Simulation summary

When orthorhombic HoAu3 in #59 is calculated with vdW-DF2, the lattice constant a is 5.159 angstrom, the unit-cell parameter b is 6.633 angstrom and the unit-cell edge length c is 5.268 angstrom. Experimentally, it has a = 4.966, b = 6.06, c = 5.086 Å (diffraction, on the paper's own axes).
When calomel (mercury(I) chloride) is calculated with optB86b-vdW, the lattice constant a is 4.472 angstrom and the unit-cell edge length c is 11.019 angstrom. In the lab, it shows a = 4.478, c = 10.91 Å (calomel, 299 K, X-ray diffraction).
When monoclinic calcium tetraborate (CaB4O7) in #14 is calculated with r2SCAN0, the lattice constant a is 7.782 angstrom, the unit-cell parameter b is 9.837 angstrom, the unit-cell edge length c is 14.326 angstrom and the interaxial angle β is 121.41 degrees.
We ran HSE06+D3 on orthorhombic Cs2ZnGe3Se8 in #19 and found that its lattice constant a is 7.501 angstrom, its unit-cell parameter b is 12.207 angstrom and its unit-cell edge length c is 17.472 angstrom. In experiments on it, a = 7.576, b = 12.619, c = 17.654 Å (293 K, diffraction, on the paper's own axes).